DFT results

FeNaCs2F6 [Fm-3m]; PBE; volume 17.5 Å³/atom; vs lab value: volume 16.68 Å³/atom (diffraction)
InBNP [P-6m2], P = 1 GPa; PBE+D3(BJ); volume 16.3 Å³/atom